Computed values

| Compound | Space group | Case | observed | Functional | Volume per atom [Å³/atom] |
|---|---|---|---|---|---|
| In2S | P63/mmc | - | - | PBEsol | 25 |
| Ca2Zn4AlSi3 | C222 | - | - | PET-OMat-S (machine-learned potential) | 19 |
| GaIr2Mn2Ti2Si | #21 | magnetic configuration: parallel | - | SOGGA11 | 14 |
| Co4CuIn3 intermetallic | #156 | - | - | SOGGA11 | 16 |
| ordered In0.2Ga0.8Sb | #8 | - | - | PBEsol | 30 |
| cesium silver copper bromide Cs2AgCuBr6 | #139 | under biaxial strain of +3% in the (001) plane | - | PBEsol | 32 |
| ZrNb2Mn | P4/mmm | +4.5% uniaxial strain along [110] | - | r2SCAN | 17 |
| strontium iron tantalum oxide Sr2FeTaO6 | #123 | under biaxial strain of +1% in the (001) plane | unstrained Sr2FeTaO6 (P21/c): volume 12.57 Å³/atom (diffraction) | PET-OMat-S (machine-learned potential) | 13 |